At the GGA-PBEsol level, the (001) surface of YbTe in Fm-3m (6.2 Å film) shows a surface energy of 0.42 J/m². At the rSCAN level, the (111) face of face-centered cubic gold (11.7-Å-thick slab) shows a work function of 5.26 eV. Experimentally, it has a work function of 5.31 eV ((111) face). At the LDA (VWN) level, a sheet of GeSb2SeTe3 in R3m (1 layer) shows a theoretical smallest direct gap of 0.409 eV. At the GGA-PBE level, the (0001) face of GaAlO3 in No. 148 (17.7-Å-thick slab) shows an ionization potential of 6.58 eV.